* fluorite-type CrO2 (Fm-3m): LDA+U largest spin moment on one atom 2.335 μB
* tetragonal BaSrBiF (P4/nmm): r2SCAN+D3(BJ) (remark: doubtful) electron effective mass 1.15 m_e
* trigonal SnC6Si (P3m1): AM05 (remark: doubtful: it includes the strain energy of another functional's geometry) formation energy 0.98 eV/atom
* tetragonal Au2AgZn (P4/mmm), external pressure of 6 GPa: DFT-HSE06 density of states within about 0.2 eV of the Fermi level 0.236 states/eV per atom, mean Fermi velocity 12.30 10⁵ m/s
* hexagonal NaMgP (P-6m2): DFT-HSE06 computed band gap 0.95 eV
* HfSi3O8 (C2/m): DFT-r2SCAN mean distance from the Hf site to its 6 nearest neighbours 2.039 Å
* RbTl2CO3F (P21/m): DFT-HSE06 computed band gap 4.08 eV
* rhombohedral In3Al2PSb4 (R3m), ε_biax = +3% in the (0001) plane, all other strains zero: PET-OMat-S (machine-learned potential) lowest optical phonon at the zone centre (negative if imaginary) 26.32 cm⁻¹
* orthorhombic SrGaSi (Pmmm): HSE12+SOC volume 24.0 Å³/atom
* tetragonal Mo3Ru (P4/mmm): DFT-r2SCAN computed band gap 0.00 eV [experiment: Mo3Ru (phase not stated): band gap = 0 eV (a metal, no gap)]
* TaMo3C2N2 (P3m1): DFT-PBEsol density of states within about 0.2 eV of the Fermi level 0.305 states/eV per atom, shear modulus (Hill average) 238.0 GPa, Young's modulus (Hill average) 585.1 GPa, elastic constant C11 592.7 GPa, elastic constant C12 217.0 GPa, elastic constant C13 205.5 GPa
* orthorhombic Be4Se3S (Amm2): DD-r2SCANH computed smallest direct gap 4.886 eV
* cubic Ru3Si (Fm-3m), cell parameters taken from Fe3Si: DFT-HSE06 (remark: doubtful) computed smallest direct gap 0.955 eV
* rhombohedral IrNi2Ag (R-3m): PBEsol+SOC computed band gap 0.00 eV
* wurtzite SiGe (P6_3mc), external pressure of 2 GPa: AM05 lowest optical phonon at the zone centre (negative if imaginary) 66.55 cm⁻¹
* monoclinic ZrTiO4 (Pc), cell parameters taken from HfZrO4: PET-OMat-S (machine-learned potential) (remark: without LO-TO splitting) highest zone-center phonon 713 cm-1 [experiment: unstrained ZrTiO4 (alloy, Pbcn): highest zone-centre phonon = 799 cm⁻¹ (Raman spectroscopy)]
* trigonal ScLiS2 (P3m1): DFT-HSE06 computed smallest direct gap 3.768 eV
* monoclinic Sn3Se2Te (C2/c): DFT (LDA) formation energy -0.42 eV/atom
* monoclinic Sr2ZrPbO6 (P2_1/c): DFT-r2SCAN mean electronic relative permittivity 4.577, long-wavelength refractive index (mean over directions) 2.139
* LiHfIrGe (F-43m), +1.5% shear strain between [001] and [110]: B3PW91 computed band gap 2.18 eV
* hexagonal ZnTa3B8 (P6/mmm): DFT-r2SCAN density 10.39 g/cm³, mean distance to the nearest neighbour 1.993 Å, lattice constant a 3.066 Å, lattice constant c 13.63 Å, mean distance from the Zn site to its 12 nearest neighbours 2.533 Å
* monoclinic TaNbRuCu (P2/m): optB88-vdW (remark: doubtful: it includes the strain energy of another functional's geometry) formation energy -0.06 eV/atom
* monoclinic La4Se3SCl4 (Pm), +1.2% equibiaxial strain in (001): DFT-r2SCAN static dielectric constant 20.8
* orthorhombic YGa (Cmcm): DFT-PBEsol (remark: without LO-TO splitting) highest zone-center phonon 204 cm-1